Calculated properties

In₂Rh (space group Fm3̄m) by WC => density of states within about 0.4 eV of the Fermi level 0.504 states/eV per atom
Pt₂Zr₂Se₅Te₃ (space group P3m1) by HSE06+D3(BJ) => density of states within about 0.4 eV of the Fermi level 0.199 states/eV per atom
Ga₅In₃N₇Sb (space group Pm) by DFT (r2SCAN) => density of states within about 0.4 eV of the Fermi level 0.095 states/eV per atom
SnAgZr (space group Pnma) by DFT (r2SCAN) => density of states within about 0.4 eV of the Fermi level 0.401 states/eV per atom
C₁₂H₁₂Cl₄AuN₂ (space group P1̄), under 1 GPa by HSE06+D3(BJ) => density of states within about 0.4 eV of the Fermi level 0.083 states/eV per atom
CuInSbSe4 (space group Imma) by PBEsol+D3(BJ) => density of states within about 0.4 eV of the Fermi level 0.397 states/eV per atom
Al₄CuPtCaSr (space group C2), Amm2-ordered by DFT (r2SCAN) => density of states within about 0.4 eV of the Fermi level 0.402 states/eV per atom
Ir₈Fe₃ (space group C2/m), [001], [010] shear strain component = +1.12% by DFT (PBEsol) => density of states within about 0.4 eV of the Fermi level 1.058 states/eV per atom, spin polarisation near the Fermi level 1.11 %, largest spin moment on one atom 2.344 μB, energy relative to the unstrained cell 1.133 meV/atom, shear stress 2.458 GPa
Pb₅Ge₄Si₇ (space group Pm), [010], [001] shear strain component = +3.6% by DFT (r2SCAN) => density of states within about 0.4 eV of the Fermi level 0.202 states/eV per atom, energy relative to the unstrained cell 1.829 meV/atom, shear stress 0.632 GPa
TlMgO₆Br (space group P312) by DFT (PBEsol) => density of states within about 0.4 eV of the Fermi level 0.469 states/eV per atom
Ni₇PtCuMn₃ (space group Pmmm) by AM05 => density of states within about 0.4 eV of the Fermi level 1.073 states/eV per atom, spin polarisation near the Fermi level 17.48 %, largest spin moment on one atom 3.229 μB
SnCu₂Te₃ (space group Cc), P1-ordered by DFT (r2SCAN) => density of states within about 0.4 eV of the Fermi level 0.183 states/eV per atom, energy relative to the Imm2 order 1.199 meV/atom
Ni₃S₄ (space group Fd3̄m), under 4 GPa by DFT (PBEsol) => density of states within about 0.4 eV of the Fermi level 0.598 states/eV per atom
TiRuBi2O8 (space group Amm2) by DFT (PBEsol) => density of states within about 0.4 eV of the Fermi level 0.383 states/eV per atom
TaHfO₄ (space group P4/nmm) by WC => density of states within about 0.4 eV of the Fermi level 0.667 states/eV per atom
GaAgTe₂ (space group R3m) by DFT (r2SCAN) => density of states within about 0.4 eV of the Fermi level 0.227 states/eV per atom, energy relative to the P-4m2 order 70.72 meV/atom
Al₆N₃As₂Bi (space group Cm) by DFT (PBEsol) (remark: doubtful) => density of states within about 0.4 eV of the Fermi level 0.225 states/eV per atom
Cu₂₁Ir₂Ag (space group P2/m) by EV93 => density of states within about 0.4 eV of the Fermi level 0.451 states/eV per atom
Cr₄SrSe₈ (space group R3̄m), ferromagnetic order by DFT (r2SCAN) => density of states within about 0.4 eV of the Fermi level 0.398 states/eV per atom, spin polarisation near the Fermi level 65.63 %, largest spin moment on one atom 3.041 μB
CrHf₅N₆ (space group C2/m) by hybrid DFT (HSE06) (remark: not the ground state) => density of states within about 0.4 eV of the Fermi level 0.222 states/eV per atom, spin polarisation near the Fermi level -5.54 %, largest spin moment on one atom 2.498 μB
Al₃Ga₃N₅P (space group Pmm2), -1.5% uniaxial deformation along [010] by DFT-LDA => density of states within about 0.4 eV of the Fermi level 0.047 states/eV per atom
FeScGe (space group I4/mmm), ferromagnetic order by SOGGA11 => density of states within about 0.4 eV of the Fermi level 0.734 states/eV per atom, spin polarisation near the Fermi level -17.12 %, largest spin moment on one atom 0.357 μB [experiment: FeScGe (P-62m): ordered moment 0.53 μB (for Fe, at 4 K, by neutron diffraction, on a single crystal)]
Co (space group P4₁32), (001)-plane biaxial strain: -1.2% by hybrid DFT (HSE06) => density of states within about 0.4 eV of the Fermi level 0.318 states/eV per atom, spin polarisation near the Fermi level -41.05 %, largest spin moment on one atom 2.039 μB [experiment: unstrained Co (phase not stated): ordered moment 1.71 μB (for Co, spin moment, 3d plus 4s, neutron diffraction)]
Zr3WSe8 (space group R-3m) by r2SCAN+rVV10 => density of states within about 0.4 eV of the Fermi level 0.410 states/eV per atom